CdBeSe₂ (space group Cm) (-2.25% biaxial (010) strain at constant perpendicular cell length) was studied in r²SCAN, where its lowest optical phonon frequency at Γ (imaginary shown as negative) equals 35.66 cm^-1, its mean high-frequency relative permittivity equals 6.163 and its long-wavelength refractive index n∞ averaged over polarisation directions equals 2.482.
Pd₃Ni₃Na₄ (space group Cm) was studied in LDA, where its D(E) averaged from about 0.4 eV below to about 0.4 eV above EF equals 1.217 states/eV per atom, its spin polarization around the Fermi energy equals -31.71 % and its largest local spin magnetic moment μ_spin equals 0.434 Bohr magnetons.
Within r²SCAN, Ti4NiCu3 (space group P4mm) is found to have a V/N of 13.9 Å³ per atom.
Within DD-r²SCANH, SnZn4Te2Se3 (space group Cm) is found to have a calculated Eg^dir of 2.268 eV.
Within r²SCAN+D3(BJ), ordered Ba₀.₅Ca₀.₅Sr₂InO (space group I4/mmm) is found to have a D(E) averaged from about 0.2 eV below to about 0.2 eV above EF of 0.736 states/eV per atom.
Within HSE06, PdKRbBr₄ (space group Pmmm) is found to have a V/N of 37.2 Å³ per atom.
Within PBEsol, GaSc₂P (space group Cmcm) (remark: without LO-TO splitting) is found to have a highest phonon wavenumber at q = 0 (without LO–TO splitting) of 377 cm^-1.
calcite-type CdCO₃ (at a pressure of 1.5 GPa) was studied in PBEsol, where its single-crystal elastic constant C33 equals 106.3 GPa, its single-crystal elastic constant C44 equals 37.04 GPa, its Poisson's ratio (Voigt–Reuss–Hill average) equals 0.353, its vL (polycrystal) equals 5.596 km/s, its isotropic aggregate VS equals 2.668 km/s and its Debye temperature from elastic constants equals 397.9 K.
Within MACE-MPA-0 (machine-learned potential), HfSnSi₂O₇ (space group C2) is found to have a V/N of 13.1 Å³ per atom.
Ba4ZnAu (space group P4/mmm) was studied in r²SCAN+D4+SOC, where its ΔHf equals -0.25 eV per atom.
monoclinic ZrO2 (space group P21/c) was studied in HSE06, where its calculated band-gap energy equals 5.17 eV. When ZrO2 (P21/c) is measured, the band gap is 5.5 eV.
Cr2Mn3Al (space group P4/mmm) (+3% biaxial strain in the (001) plane, other dimensions held) was studied in r²SCAN (remark: without LO-TO splitting), where its highest phonon wavenumber at q = 0 (without LO–TO splitting) equals 370 cm^-1.
Within SevenNet-0 (machine-learned potential), RhSrSi (space group P4/nmm) (remark: doubtful: it relaxed to a cell whose proportions differ from the given one's by over 8%) is found to have a V/N of 22.8 Å³ per atom.
Within PBEsol, Ti4CN3 (space group Pmmm) (remark: doubtful: two programs disagree under PBEsol) is found to have a ΔHf of -1.72 eV per atom.
Within PET-OMat-S (machine-learned potential), YInSc2Te2 (space group P4mm) (+1.6% biaxial strain in the (001) plane) (remark: without LO-TO splitting) is found to have a highest phonon wavenumber at q = 0 (without LO–TO splitting) of 234 cm^-1.
Within LDA, Cu₂CaC₂ (space group Fddd) is found to have a D(E) averaged from about 0.2 eV below to about 0.2 eV above EF of 0.516 states/eV per atom.
SnGe₂SeTe₂ (space group P3m1) was studied in LDA, where its single-crystal elastic constant C13 equals 27.73 GPa, its single-crystal elastic constant C33 equals 53.63 GPa, its single-crystal elastic constant C44 equals 40.30 GPa and its Poisson's ratio (Voigt–Reuss–Hill average) equals 0.214.
MnSr₂TeO₆ (space group Fm-3m) was studied in HSE06 (remark: not the ground state; without LO-TO splitting), where its highest phonon wavenumber at q = 0 (without LO–TO splitting) equals 774 cm^-1.
Within DSH, CsH₂SI (space group Pmma) is found to have a calculated Eg^dir of 6.561 eV.
Within r²SCAN, NbTiLa₂Ge₂ (space group P-4m2) (ε_biax = +1% in the (001) plane) is found to have a lowest optical phonon frequency at Γ (imaginary shown as negative) of 77.07 cm^-1.
Within HSE06, ZrBaO₃ (space group R-3c) is found to have an a-axis lattice constant of 5.929 Å, a c of 14.52 Å and a crystal density of 6.231 g/cm3. In the lab, ZrBaO3 (cubic, Pm-3m) shows a density of 6.26 g/cm³ (theoretical (X-ray) density).
ordered RbBa₀.₅Sr₀.₅I₃ (space group R3) was studied in PBEsol, where its low-frequency dielectric constant equals 6.3.
Cu₃RbTeSe (space group P3m1) was studied in PBEsol, where its V/N equals 28.3 Å³ per atom.
ordered Ta₀.₅Nb₀.₅W (space group Fm-3m) was studied in mBEEF, where its ΔHf equals -0.08 eV per atom.
Within SOGGA11-X, CuCd2InSe4 (space group Cm) (-1% biaxial strain in the (010) plane) is found to have a calculated band-gap energy of 2.45 eV. In the lab, unstrained CuCd2InSe4 (alloy, F-43m) shows a band gap of 1.05 eV.
Within SevenNet-0 (machine-learned potential), ordered VMo₀.₅W₀.₅ (space group Pmmm) is found to have a V/N of 14.8 Å³ per atom.
Sc₄S (space group R-3m) was studied in PBEsol (remark: without LO-TO splitting), where its highest phonon wavenumber at q = 0 (without LO–TO splitting) equals 361 cm^-1.
Zr₂TiSi₂ (space group P4/mbm) was studied in PET-MAD-S 1.6 (machine-learned potential), where its lowest optical phonon frequency at Γ (imaginary shown as negative) equals 139.2 cm^-1.
scheelite-type MoCaO₄ (space group I4₁/a) was studied in r²SCAN, where its V/N equals 13.0 Å³ per atom. Experimentally, it has a volume of 12.98 Å³/atom (diffraction).
Within PET-OMat-S (machine-learned potential), ordered Sn₀.₅Si₀.₅C (space group Cm) is found to have a ΔHf of 0.60 eV per atom.
Zr3CuAu5Al3 (space group Imm2) was studied in r²SCAN+rVV10, where its V/N equals 17.3 Å³ per atom.
InGa5Bi6 (space group P3m1) was studied in r²SCAN, where its lowest optical phonon frequency at Γ (imaginary shown as negative) equals 20.13 cm^-1.